Within HSEsol, a (10-10)-oriented surface of B8 magnesium telluride (18.3 Å thick film) is found to have a calculated lowest direct band-gap energy E_dir of 2.064 eV. Experiment gives bulk MgTe (zincblende, F-43m) a band gap of 3.4 eV (direct, low temperature).
Within HSE06@PBE, the (100) surface of Cd2ZnSe3 (space group I-4m2) (4.3 Å film) is found to have a calculated lowest direct band-gap energy E_dir of 2.760 eV. Measurements on bulk Cd2ZnSe3 (alloy, P63mc) find a band gap of 1.99 eV (295 K, photoluminescence).
A (010)-oriented surface of hafnium orthosilicate (HfSiO4) (space group Cmmm) (13.0 Å thick film) was studied in HSE06@PBE, where its calculated lowest direct band-gap energy E_dir equals 3.524 eV.
Within HSE06@PBE, a (11-20)-oriented surface of PbCdSSe (space group R3m) (4.1 Å thick film) is found to have a calculated lowest direct band-gap energy E_dir of 3.034 eV.
A thin film exposing the (110) face of lithium tetrafluoroaluminate (LiAlF4) (approx. thickness 9 Å, Cl instead of the outermost F) was studied in HSE06@PBE, where its calculated lowest direct band-gap energy E_dir equals 6.788 eV.
hexagonal lanthana (space group P-3m1) was studied in PBEsol0, where its calculated lowest direct band-gap energy E_dir equals 6.144 eV. When La2O3 (C-form, Ia-3) is measured, the optical gap is 5.6 eV (film, onset of strong absorption, UV absorption edge).
Within LDA, ordered InSe0.5S0.5 (space group P63mc) is found to have a calculated lowest direct band-gap energy E_dir of 0.326 eV.
ScInAl2N4 (space group P3m1) was studied in B3LYP, where its calculated lowest direct band-gap energy E_dir equals 3.174 eV.
Within PBEsol, a (100)-oriented surface of zirconium dioxide (ZrO2) (space group Pca21) (5.3 Å thick film) is found to have a calculated lowest direct band-gap energy E_dir of 3.721 eV. In the lab, bulk ZrO2 (monoclinic, P21/c) shows a smallest direct gap of 5.3 eV (electron energy loss spectroscopy).
SnSSe (space group Cm) was studied in HSE06@PBE, where its calculated lowest direct band-gap energy E_dir equals 1.578 eV.
Within PBE+D3(BJ), Hf3S4Se2 (space group Cm) is found to have a calculated lowest direct band-gap energy E_dir of 0.930 eV.
A (110)-oriented surface of SiCO4 (space group C2221) (4.4 Å thick film) was studied in PBE+D3(BJ), where its calculated lowest direct band-gap energy E_dir equals 6.724 eV.